Calculations on Na2AgIn3S6 (space group C2/m) with B3LYP yield a theoretical band gap of 2.2 eV.

With revPBE, we obtain for a nanosheet of TiMoTe₂Se₂ an EA of 4.9 eV.

With PBE, we obtain for KO₃Cl (space group Pnma, No. 62) a theoretical minimum direct energy gap of 5.492 eV. Measurements on KO3Cl (P21/m) find a band gap of 8.0 eV (reflection and photoemission yield spectra).

Calculations on the (010) surface of MgCd2ZnS4 (space group Cm) (10.0 Å film) with PBEsol yield a mean nearest-neighbor separation of 2.377 angstrom, a slab thickness d between the centres of the outermost atoms of 8.610 angstrom and a minimum atomic pair distance r_min of 2.241 angstrom.

Calculations on the (001) surface of beta-GaAlO₃ (slab thickness = 16.5 Å) with HSE06@PBE yield a theoretical minimum direct energy gap of 3.563 eV. In experiments on GaAlO3 (alloy, R-3c), the band gap is 6.45 eV (film, XPS energy-loss onset).

Calculations on Mg₃Cd₂Zn₃S₈ (space group Cmm2, No. 35) with PBEsol yield a direction-averaged hole mass mh (harmonic mean) of 0.493 mₑ.

Calculations on a (11-20) film of InGaAlAs3 (about 8 Å thick (on the ordered crystal's own axes), with Sb for the outermost As) with HSE06@PBE yield a theoretical minimum direct energy gap of 2.022 eV.

Calculations on TiCoSi (space group P-62m) with PBEsol yield a volume of 13 A^3/atom.

Calculations on GeSi₃C₃Sn (space group P3m1, No. 156) with PBE yield a volume of 14 A^3/atom.

Calculations on Ba₂LaRuO₆ (space group R3̄, No. 148) with PBEsol yield a volume of 15 A^3/atom. Experiment gives Ba2LaRuO6 (P-1) a volume of 15.59 Å³/atom (diffraction).

With PBEsol, we obtain for the (100) surface of TaWO₄ (space group Cmmm, No. 65) (slab thickness = 10.5 Å) a mean nearest-neighbor separation of 1.970 angstrom, a slab thickness d between the centres of the outermost atoms of 9.815 angstrom and a minimum atomic pair distance r_min of 1.873 angstrom.

Calculations on the (101) surface of CuAl2-type Ta₂Ni (space group I4/mcm, No. 140) (slab thickness = 3.8 Å) with PET-OMat-S (machine-learned potential) yield a surface energy of 2.7 J m⁻².

Calculations on GaAlSbAs (space group Pm, No. 6) with r2SCAN yield an electron effective mass m* of 0.05 mₑ.

Calculations on MgCdSnGeO₆ (space group R3, No. 146) with r2SCAN (remark: doubtful: it includes the strain energy of another functional's geometry) yield an E_f of -2.0 eV/atom.

With r2SCAN, we obtain for GaB3P4 (space group P-43m) a direction-averaged hole mass mh (harmonic mean) of 0.243 mₑ and an energy relative to the composition-weighted average of GaP and BP in their F4̄3m forms of 235.0 meV/atom.

With PBE, we obtain for the (001) surface of AuCuSn₂ (space group Pnnm, No. 58) (slab thickness = 8.8 Å) (remark: doubtful) a D(E) averaged from about 0.2 eV below to about 0.2 eV above EF of 0.375 states/eV per atom.